DFT results

Q: What does DFT (r2SCAN) give for the (103) Fe₂Ir surface (I4/mmm) (slab: large)?
A: The energy of nitrogen adsorption with the regularized-restored SCAN (r²SCAN) functional is -0.84 eV, the energy of oxygen adsorption with the regularized-restored SCAN (r²SCAN) functional is -0.84 eV and the nitrogen adsorption energy minus oxygen adsorption energy with the r2SCAN meta-GGA functional is 0.006 eV.

Q: What does DFT (r2SCAN) give for RbAgZrS3 (Cmcm)?
A: The magnetic moment per atom is 0.0 Bohr magnetons per atom.

Task: estimate the r2SCAN+rVV10 result for the (116) Ge₂Se₆Si surface (I4̄2d) (remark: may be polar).
Answer: specific surface energy 0.6 J/m^2

Task: estimate the DFT (r2SCAN) result for Mn₂Ni (I4/mmm) (spin-paired calculation).
Answer: formation energy 0.5 eV per atom

Q: What does DFT (r2SCAN) give for Nb₄O₅ (Cmmm)?
A: The magnetic moment per atom is 0.0 Bohr magnetons per atom.

Q: What does DFT (r2SCAN) give for BCo₆Ge₂ (Amm2)?
A: The V/N is 11 Å3/atom.

Task: estimate the DFT (r2SCAN) result for the (001) strontium selenite surface (P2₁/m).
Answer: E_vac − E_VBM 5.9 eV

Task: estimate the DFT (LDA) result for the (101̄0) AlC₃Ti₄ surface (P6₃/mmc).
Answer: specific surface energy 2.5 J/m^2

Q: What does r2SCAN+rVV10 give for the (111) surface of KAgTeS3 (P21/c)?
A: The electron affinity at the semilocal level is 3.22 eV and the depth of the valence band maximum below the vacuum level in semilocal DFT is 5.26 eV.

Task: estimate the hybrid DFT (HSE06) result for CuLuO₃ (Pnma).
Answer: formation energy -2.0 eV per atom

Q: What does RPBE give for the (101̄1) CoMn₃Si₄ surface (R3)?
A: The N adsorption energy (RPBE) is 0.02 eV.

Q: What does DFT (r2SCAN) give for Ca₂IrO₆Rh (P2₁/c)?
A: The V/N is 11 Å3/atom.

Q: What does DFT (r2SCAN) give for Cd₃₂FS₃₂ (P4̄3m) (spin-paired calculation)?
A: The calculated density is 5.88 g/cm3, the crystal binding energy relative to isolated atoms is 2.72 eV per atom and the electronic DOS g(E_F) is 0.275 per eV per atom.

Task: estimate the the study of adsorption in HSE06+D4 (starting from r2SCAN's structures) result for a (001) slab of zincospiroffite (O₈Te₃Zn₂).
Answer: ΔE_H* (HSE06+D4) 0.54 eV

Q: What does DFT (r2SCAN) give for MgNa₂O₆Si₂ (Fdd2)?
A: The formation energy is -2.8 eV per atom.

Task: estimate the r2SCAN+rVV10 result for ordered Mg₀.₂Hg₀.₈Te (I4̄).
Answer: calculated density 7.06 g/cm3, signed distance to the hull of all other phases (positive above) 10 meV/atom and crystal binding energy relative to isolated atoms 2.04 eV per atom

Q: What does G0W0@r2SCAN (with r2SCAN's spin-orbit coupling added) give for Tl2Hg3Te4 (C2/c)?
A: The smallest direct bandgap in single-shot GW (G₀W₀) with spin–orbit effects is 1.28 eV and the calculated difference between the direct and fundamental band gaps (G0W0+SOC) is 0.00 eV.

Task: estimate the DFT-PBEsol result for MoN₂Zn (P6₃mc) (compare: mixture).
Answer: V_PBEsol 10.35 Å3/atom and PBEsol formation energy -0.440 eV per atom

Task: estimate the r2SCAN+rVV10 result for the (213̄2) NiTi₃Zn₂ surface (P3̄m1).
Answer: specific surface energy 2.1 J/m^2

Q: What does DFT (r2SCAN) give for Ba3CaSn2O6 (P-3m1)?
A: The incompressibility is 67 GPa.

Q: What does DFT (r2SCAN) give for Ti5C4N (R-3m)?
A: The magnetic moment per atom is 0.0 Bohr magnetons per atom.

Task: estimate the DFT (r2SCAN) result for stannite Cu₂HgSnTe₄.
Answer: formation energy -0.2 eV per atom

Task: estimate the hybrid DFT (HSE06) result for BaO₉Te₄ (C2/c).
Answer: calculated E_g 4.4 eV

Q: What does DFT (r2SCAN) give for T1-pentamolybdenum trisilicide?
A: The shear modulus G is 132 GPa and the Young's modulus (Y) is 337 GPa.
Measurements on it find a shear modulus of 126 GPa (single crystal, average of single-crystal elastic constants) and a Young's modulus of 323 GPa.

Q: What does DFT (r2SCAN) give for reidite (zirconium orthosilicate)?
A: The V/N is 10 Å3/atom.
When ZrSiO4 (I41/a) is measured, the volume is 10.09 Å³/atom (diffraction).

Q: What does DFT (r2SCAN) give for ZrPd2Zn (Pmmn)?
A: The calculated density is 9.55 g/cm3, the signed distance to the hull of all other phases (positive above) is -19 meV/atom, the crystal binding energy relative to isolated atoms is 4.54 eV per atom and the electronic DOS g(E_F) is 0.50 per eV per atom.

Q: What does DFT (r2SCAN) give for CaGaLiN₂ (P2₁/c)?
A: The shear modulus G is 92 GPa and the Young's modulus (Y) is 218 GPa.

Q: What does r2SCAN+rVV10 give for MgTiN2 (R-3m)?
A: The incompressibility is 221 GPa.

Q: What does DFT (r2SCAN) give for MnCo3Ga4 (P4/mmm) (face: (0 0 1))?
A: The surface energy of the most stable (001) termination is 1.09 J/m^2 and the work function Φ of the (001) surface (lowest-energy termination) is 3.64 eV.

Q: What does DFT (r2SCAN) give for lithium orthotitanate (Cmcm)?
A: The V/N is 10 Å3/atom.

Task: estimate the DFT (r2SCAN) result for C₄HfSc₅ (C2/m).
Answer: calculated density 4.82 g/cm3, signed distance to the hull of all other phases (positive above) 21 meV/atom, crystal binding energy relative to isolated atoms 6.38 eV per atom and electronic DOS g(E_F) 0.19 per eV per atom

Task: estimate the DFT (r2SCAN) result for the (110) ordered Hf₀.₅Zr₀.₅C surface (P4/mmm).
Answer: work function Φ 4.2 eV